Computed values

Q: What does DFT (r2SCAN) give for 2H-MoTe2 (space group P63/mmc)?
A: The cell volume per atom is 27.0 A^3/atom.
As measured, MoTe2 (P63/mmc) has a volume of 24.96 Å³/atom (diffraction).

Q: What does DFT (r2SCAN) give for TiO2 (space group C2/m, No. 12)?
A: The cell volume per atom is 12.8 A^3/atom.
Experiment gives TiO2 (P42/mnm) a volume of 10.41 Å³/atom (diffraction).